DFT results

| Compound | Space group | Case | experimental value | Functional | Result |
|---|---|---|---|---|---|
| Mn-Fe-Al compound MnFe₂Al₃ | P4/mmm, #123 | - | - | PBEsol | cell parameter a 2.849 Å; c-axis length 8.755 Å; theoretical density 5.784 g cm⁻³; mean nearest-neighbour distance 2.463 Å; shortest Mn–neighbor distance in the first coordination shell 2.562 Å; d_max from Mn to its first coordination shell 2.953 Å |
| hafnium tantalum niobium germanide (Hf₂TaNbGe₂) | Immm, #71 | - | - | r²SCAN | cell parameter a 3.828 Å; cell parameter along the b axis 3.875 Å; c-axis length 14.75 Å; theoretical density 11.78 g cm⁻³; mean nearest-neighbour distance 2.750 Å; shortest Ta–neighbor distance in the first coordination shell 2.724 Å |
| Pb₅S₂Se₂Te | R3m, #160 | +2% uniaxial strain along [0001] | - | HSE06 | cell parameter a 4.329 Å; c-axis length 54.42 Å; theoretical density 7.816 g cm⁻³; mean nearest-neighbour distance 3.012 Å; shortest Te–neighbor distance in the first coordination shell 3.162 Å; d_max from Te to its first coordination shell 3.293 Å |
| RbLi2BiBr3Cl3 | P1 | - | - | r²SCAN | cell parameter a 6.807 Å; cell parameter along the b axis 6.809 Å; c-axis length 8.932 Å; theoretical density 3.361 g cm⁻³; mean nearest-neighbour distance 2.686 Å; shortest Rb–neighbor distance in the first coordination shell 3.261 Å |
| RbCO₃ | R3̄c, #167 | - | - | r²SCAN | cell parameter a 5.754 Å; c-axis length 21.09 Å; theoretical density 2.397 g cm⁻³; mean nearest-neighbour distance 1.595 Å; shortest Rb–neighbor distance in the first coordination shell 2.905 Å; d_max from Rb to its first coordination shell 2.905 Å |
| Sr₂SeH₂ | I4/mmm, #139 | - | - | r²SCAN | cell parameter a 3.965 Å; c-axis length 12.88 Å; theoretical density 4.200 g cm⁻³; mean nearest-neighbour distance 2.624 Å |
| In₂Al₅As₆Sb | R3m, #160 | -1.5% biaxial strain in the (0001) plane | - | r²SCAN | cell parameter a 4.076 Å; c-axis length 72.00 Å; theoretical density 4.500 g cm⁻³; mean nearest-neighbour distance 2.495 Å; shortest Sb–neighbor distance in the first coordination shell 2.637 Å; d_max from Sb to its first coordination shell 2.693 Å |
| cobalt boride (CoB) | Pnma, #62 | -1.5% biaxial strain in the (010) plane | CoB (Pnma): a = 5.25, b = 3.042, c = 3.956 Å (powder X-ray diffraction, on the paper's own axes); unstrained CoB (Pnma): density = 7.25 g/cm³ (291 K) | r²SCAN | cell parameter a 5.037 Å; cell parameter along the b axis 3.086 Å; c-axis length 3.823 Å; theoretical density 7.794 g cm⁻³; mean nearest-neighbour distance 1.943 Å; shortest B–neighbor distance in the first coordination shell 1.850 Å |